Calculated properties

## Pd2CuSn [Pmma]
PBEsol results
average volume per atom: 15.1 Å3/atom

## Mo6BaKS6 [No. 174]
r2SCAN results
average volume per atom: 20.9 Å3/atom

## zinc selenide (ZnSe) [No. 160]
PET-MAD-S 1.6+D3(BJ) (machine-learned potential) results
G_Hill: 29.18 GPa
Hill-averaged Young's modulus: 75.87 GPa
C11: 105.2 GPa
C12: 45.47 GPa
C13: 36.84 GPa
C33: 120.0 GPa
expt.: ZnSe (F-43m): shear modulus 29.1 GPa; ZnSe (zincblende, F-43m): Young's modulus 67 GPa

## Ga2InSb3N6 [No. 38], in the InGa2Al3N6 lattice
r2SCAN results
DOS within ~0.4 eV of EF: 0.200 states/eV per atom

## La8P2Te4SeS [No. 12]
r2SCAN results
P-site bond length averaged over the 6 nearest neighbours: 2.965 angstrom

## PbBiTe3 [P21/m]
SCAN results
remark: doubtful: it includes the strain energy of another functional's geometry
E_form: -0.18 eV atom⁻¹

## NiTiGe [No. 187]
PET-OMat-S (machine-learned potential) results
frequency of the lowest Γ-point optical mode (negative values denote imaginary frequencies): 107.4 cm^-1

## Ga3AlP2As2 [Fmm2]
PBEsol results
average volume per atom: 21.4 Å3/atom

## ordered Ga0.625Al0.375As [No. 160]
r2SCAN results
hole effective mass (harmonic mean over directions): 0.191 m_0

## PtCo2MoSi5 [No. 8], in the MoCo2NiSi5 lattice
LDA results
DOS within ~0.2 eV of EF: 0.082 states/eV per atom

## Mg2Cd2ZnTe5 [Imm2]
AK13 results
theoretical VBM–CBM gap: 2.53 eV

## Ti3GaC [Pm-3m], +1.5% biaxial strain in the (001) plane
HSE06 results
theoretical VBM–CBM gap: 0.00 eV